According to PBEsol, BeCd4Se2S3 (C2) has a longitudinal sound velocity v<sub>l</sub> (polycrystalline) of 4.263 km s⁻¹, a speed of sound (shear waves, polycrystal) of 2.079 km s⁻¹ and a Debye characteristic temperature from elastic data of 243.0 K. At the SevenNet-l3i5+D3(BJ) (machine-learned potential) level, SnP<sub>2</sub>O<sub>6</sub>F<sub>2</sub> (P-3) shows an average volume per atom of 13.8 Å³ per atom. At the r2SCAN level, germanium-site carbon (site 1 of 2) in ordered Ge<sub>0.1875</sub>Si<sub>0.8125</sub> (P1) (1-in-6 replacement) shows an a-axis lattice constant of 5.403 Å, a unit cell dimension b of 6.612 Å, a unit cell dimension c of 10.11 Å, an avg. dopant–NN distance (4 neighbors) of 1.992 Å and a ΔV/V (per-atom volumes) of -4.263 %. According to PBEsol, a Ca<sub>2</sub>GaAl<sub>2</sub>(010) slab (C2/m) (film 8.9 angstroms in thickness) has a DOS within ~0.2 eV of E<sub>F</sub> of 0.634 states/eV per atom. According to GW (G0W0 from r2SCAN), As substituting for Se (next to 1 Cr, 3 Na and 2 Sc) in Na2ScCrSe4 (P2/m) (1 in 16) (remark: doubtful) has a calculated largest energy gap near the Fermi level of 0.794 eV and a calculated energy gap between occupied and unoccupied states of 0.794 eV. According to r2SCAN, germanium-site phosphorus (next to 2 Ge and 2 Si) in Sn<sub>2</sub>SiGe<sub>3</sub> (Pmm2) (1-in-12 replacement) (remark: doubtful) has a ΔE<sub>sub</sub> of 0.52 eV. At the r2SCAN level, a CaTaIr(100) slab (P4/nmm) (film 8.9 angstroms in thickness) shows a DOS within ~0.2 eV of E<sub>F</sub> of 1.043 states/eV per atom. According to r2SCAN, a Cd<sub>2</sub>In<sub>2</sub>O<sub>5</sub>(11-20) slab (R3m) (film 7.1 angstroms in thickness) has an ionization potential of 5.92 eV. According to r2SCAN, a Pt<sub>3</sub>Ni(11-20) slab (R-3m) (film 4.1 angstroms in thickness) has a DOS within ~0.2 eV of E<sub>F</sub> of 0.863 states/eV per atom, a spin polarization near E<sub>F</sub> of -61.36 % and a maximum spin magnetic moment on a single atom of 1.113 Bohr magnetons. According to r2SCAN, Cs2AgAuBr6 (I4/mmm) has a hole effective mass m<sub>h</sub>* harmonically averaged over directions of 0.312 m_e. At the r2SCAN level, a Zr<sub>3</sub>FeAl<sub>3</sub>Si<sub>2</sub>(10-10) slab (P-62m) (film 17.1 angstroms in thickness) shows a DOS within ~0.2 eV of E<sub>F</sub> of 0.475 states/eV per atom. According to HSE06, wurtzite gallium nitride (P6<sub>3</sub>mc) has a calculated largest energy gap near the Fermi level of 3.213 eV and a calculated energy gap between occupied and unoccupied states of 3.213 eV. Experiment gives it a band gap of 3.5 eV (hexagonal, 0 K). At the HSE06 level, the (010) face of iridium tetrafluoride (IrF<sub>4</sub>) (Fdd2) (film 11.9 angstroms in thickness) shows a conduction band minimum below the vacuum level of 6.73 eV. According to HSE06, the (001) surface of Y2GeSb (Cmcm) (4.1 Å film) has a calculated VBM–CBM gap of 0.60 eV. At the r2SCAN level, oxygen-site fluorine (site 1 of 6) in TaNbO<sub>5</sub> (C2) (1-in-30 replacement) shows a total spin magnetic moment of the cell of 1 Bohr magnetons and a maximum spin magnetic moment on a single atom of 0.320 Bohr magnetons. According to r2SCAN, gallium-site zinc in ordered In<sub>0.25</sub>Ga<sub>0.25</sub>Al<sub>0.5</sub>P (P222<sub>1</sub>) (1-in-4 replacement) has an a-axis lattice constant of 5.566 Å, a unit cell dimension b of 11.19 Å, a unit cell dimension c of 5.558 Å, an avg. dopant–NN distance (4 neighbors) of 2.370 Å and a ΔV/V (per-atom volumes) of -0.127 %. At the MS0 level, an In<sub>2</sub>SnS(110) slab (I-42d) (film 4.4 angstroms in thickness) (remark: doubtful: it includes the strain energy of another functional's geometry) shows a γ<sub>surf</sub> of 0.29 J m⁻². According to r2SCAN, BaCaBi (P4/nmm) has a second-order elastic constant C<sub>33</sub> of 41.69 GPa, a second-order elastic constant C<sub>44</sub> of 6.42 GPa, a Poisson's ratio from the Hill-averaged bulk and shear moduli of 0.292, a longitudinal sound velocity v<sub>l</sub> (polycrystalline) of 2.752 km s⁻¹, a speed of sound (shear waves, polycrystal) of 1.491 km s⁻¹ and a Debye characteristic temperature from elastic data of 145.5 K. According to PBEsol+DMFT, a Ti<sub>3</sub>C<sub>2</sub>O(010) slab (C2/m) (film 4.5 angstroms in thickness) has a largest persistent d-electron local moment in the paramagnet of 0.098 Bohr magnetons, a largest instantaneous d-shell magnetic moment of 1.532 Bohr magnetons and a m*/m<sub>band</sub> of 1.152. According to r2SCAN, a LaFeF<sub>6</sub>(001) slab (Fm-3m) (film 8.5 angstroms in thickness) has an ionization potential of 7.99 eV. At the optB86b-vdW level, the (001) face of magnesium tetraboride (MgB<sub>4</sub>) (Pnma) (film 3.7 angstroms in thickness) shows a work function of 4.15 eV. At the PBE0 level, tin-site gallium in calcium stannate (CaSnO<sub>3</sub>) (R-3) (dopant: Ga, 25%) shows a calculated largest energy gap near the Fermi level of 4.552 eV, a total spin magnetic moment of the cell of 1 Bohr magnetons and a maximum spin magnetic moment on a single atom of 0.189 Bohr magnetons. Experimentally, undoped CaSnO3 (R-3) has a band gap of 4.4 eV (powder, optical absorption). At the LDA level, bismuth-site tin in bismuth selenoiodide (BiSeI) (P2<sub>1</sub>/m) (dopant: Sn, 25%) shows a calculated largest energy gap near the Fermi level of 0.540 eV and a calculated energy gap between occupied and unoccupied states of 0.000 eV. As measured, undoped BiSeI (Pnma) has a band gap of 1.29 eV (powder, diffuse reflectance). At the r2SCAN level, the (001) surface of TiV3 (Cmcm) (4.2 Å film) shows a work function of 3.76 eV. According to r2SCAN, Ru<sub>6</sub>CuRhAl<sub>16</sub> (C2/m) has a ΔH<sub>f</sub> of -0.68 eV atom⁻¹. At the r2SCAN level, the (11-20) surface of MgCd4S3Se2 (R3m) (8.3 Å film) shows an ionization potential of 6.17 eV. According to r2SCAN+rVV10, a neutral lanthanum vacancy defect (8-fold site) in La<sub>2</sub>CoGe<sub>2</sub> (C2/m) (calculated in a cell of 30 atoms) has a DOS within ~0.4 eV of E<sub>F</sub> of 0.827 states/eV per atom. At the r2SCAN level, Pb<sub>5</sub>CdS<sub>6</sub> (C2/m) shows a ΔH<sub>f</sub> of -0.69 eV atom⁻¹. According to MACE-MPA-0 (machine-learned potential), ordered Ca<sub>4</sub>Mg<sub>0.5</sub>Zn<sub>2.5</sub> (Amm2) has a ΔH<sub>f</sub> of -0.14 eV atom⁻¹. At the PBEsol level, a ScHf<sub>2</sub>N<sub>3</sub>(11-20) slab (P-3m1) (film 9.5 angstroms in thickness) shows a work function of 3.05 eV. At the r2SCAN level, a neutral Zn interstitial in Y2NiZn7 (P-4m2) (30-atom cell, from the pure elements) shows a formation energy of 0.54 eV. At the PET-MAD-S 1.6 (machine-learned potential) level, Nb<sub>2</sub>Mo<sub>4</sub>IrRh (Pm) shows a mixing energy relative to NbMo<sub>2</sub>Ir and NbMo<sub>2</sub>Rh in the Ama2 structure of -2.090 meV atom⁻¹.